Sc3InN4 in P2/m, no. 10 by GGA-PBE -> formation energy per atom -1.33 eV per atom
CsSn2PCl6 in P4/mmm, no. 123 by GGA-PBE -> calculated energy gap 0.00 eV
Hf3Ni2Si3 in Cmcm, no. 63, biaxially strained by -3% in the (001) plane by GGA-PBEsol -> V/N 14.3 A^3/atom [measured: unstrained Hf3Ni2Si3 (Cmcm): volume 15.35 Å³/atom (diffraction)]
Hf3GeO8 in P4/mmm, no. 123 by r²SCAN -> formation energy per atom -3.00 eV per atom
Pb2TiTaO6 in P4/mmm by PBE+rVV10L -> density of electronic states g(E) within roughly 0.2 eV on either side of the Fermi level 0.283 states/eV per atom
Na2Mn2AsSb in P4mm, no. 99, biaxially strained by -2.25% in the (001) plane by HSEsol -> calculated energy gap 1.26 eV
Ti3AlN in Pm-3m, no. 221, biaxially strained by -0.75% in the (001) plane by WC -> energy relative to the unstrained structure 0.537 meV atom⁻¹, mean biaxial stress (tension positive) -1.222 GPa
In3GaTeSe3 in P3m1 by HSE06@PBE -> calculated energy gap 0.59 eV
ZrTaNbN3 in Amm2, +1.5% uniaxial strain along [100] by GGA-PBEsol -> density of electronic states g(E) within roughly 0.4 eV on either side of the Fermi level 0.324 states/eV per atom, energy relative to the unstrained structure 3.859 meV atom⁻¹, uniaxial tensile stress (negative in compression) 7.974 GPa
Cu2InAlTe4 in I-4, no. 82, +1.2% strain applied along the [110] axis by GGA-PBEsol -> V/N 28.2 A^3/atom
RbTlBi2O4 in C2, no. 5, -1% strain applied along the [100] axis by GGA-PBE -> cell parameter a 7.740 Å, density 6.798 g/cm3, nearest-neighbor distance averaged over all atoms 2.273 Å, shortest O–X distance (X in the first shell) 2.109 Å, average transverse strain 0.486 %
SnSi7C8 in Pm, no. 6, biaxially strained by -1.5% in the (001) plane by PET-OMAD-S (machine-learned potential) -> energy relative to the unstrained structure 8.092 meV atom⁻¹, mean biaxial stress (tension positive) -8.080 GPa
SnMoSe2Te2 in P-6m2 by rev-vdW-DF2 -> V/N 25.1 A^3/atom
MgZnSe2 in P4/mmm, no. 123, +4.5% [110]/[001] shear strain by GGA-PBEsol -> energy relative to the unstrained structure 4.996 meV atom⁻¹, σ_shear 1.791 GPa
CdZnSe2 in R3m, no. 160, biaxially strained by +3% in the (0001) plane by PW91 -> V/N 27.8 A^3/atom
FeC2N2S2 in P-1, no. 2, biaxially strained by +1.6% in the (001) plane by HSE06 -> magnetic moment 0.00 μB per atom
In2GeSiO7 in Cm, no. 8, -1.5% strain applied along the [100] axis by GGA-PBEsol -> electron effective mass 0.30 mₑ
SrAu5 in P6/mmm, no. 191, under uniaxial strain of +1.5% in the [0001] direction, other dimensions fixed by PET-OMat-S (machine-learned potential) (remark: without LO-TO splitting) -> highest-frequency Γ mode without LO–TO splitting 156 1/cm
AuPt in P4/mmm, no. 123 by GGA-PBEsol -> elastic stiffness c13 203.1 GPa, elastic stiffness c33 259.4 GPa, elastic stiffness c44 50.08 GPa, Poisson's ratio (Voigt–Reuss–Hill average) 0.417, longitudinal wave velocity of the polycrystalline aggregate 3.709 km s⁻¹, polycrystalline shear wave velocity 1.399 km s⁻¹
CdSn3O4 in P4mm, no. 99 by r²SCAN+rVV10 -> electron effective mass 0.92 mₑ
Pt3Cu3SnSb in Pmm2, no. 25 by SevenNet-l3i5 (machine-learned potential) -> G_Hill 13.94 GPa, Young's modulus E in the Hill approximation 40.38 GPa
LuNi2B2C in I4/mmm, no. 139, +0.75% strain applied along the [110] axis by GGA-PBEsol -> calculated energy gap 0.00 eV [measured: unstrained LuNi2B2C (I4/mmm): band gap 0 eV (a metal, no gap)]
Li5Cl4Br in Immm, no. 71, biaxially strained by +2.4% in the (010) plane by CHGNet 0.3.0+D3(BJ) (machine-learned potential) -> V/N 17.3 A^3/atom
Cd2AsF in R3m, no. 160, at a pressure of 2 GPa by LDA (remark: doubtful: it relaxed to a cell whose proportions differ from the given one's by over 8%) -> density of electronic states g(E) within roughly 0.2 eV on either side of the Fermi level 0.067 states/eV per atom